First-principles data

We ran MS2 on Tl4CdI6 (space group P4/mnc) and found that its formation energy is -0.6 eV per atom.

When Heusler Ru₂MnSi (space group Fm-3m, cubic) is calculated with DFT-HSE06 (remark: in its own antiferromagnetic order), the magnetic moment is 0.0 μB per atom.

When orthopyroxene MnGeO₃ is calculated with r2SCAN0, the spin moment of Mn is 4.25 μB. In experiments on it, the ordered moment is 4.37 μB (orthorhombic, for Mn, 1.1 K, Mn I site).

We ran DFT (LDA) on ilmenite FeTiO₃ (space group R-3, rhombohedral) and found that its spin moment of Fe is 3.24 μB. As measured, it has an ordered moment of 4 μB (ilmenite, for Fe).

When La₄InSbS₉ (space group P4₁2₁2, tetragonal) is calculated with DFT-HSE06, the volume is 25 Å³ per atom. Experiment gives it a volume of 24.90 Å³/atom (293 K, diffraction).

We ran MACE-MPA-0 (a learned potential that was trained on PBE), at its own relaxed structure and not DFT's on AlI₃ (space group P2₁/c, monoclinic) and found that its volume is 48 Å³ per atom. When AlI3 (P21/c) is measured, the volume is 41.17 Å³/atom (diffraction).

When Ba₃Cr₂O₈ (space group R-3m, rhombohedral) is calculated with BLYP, the formation energy is -2.7 eV per atom.

We ran PBE0 on monoclinic CaSi₂O₅ and found that its elastic constant C33 is 378 GPa, its elastic constant C44 is 36.1 GPa and its elastic constant C66 is 98.6 GPa.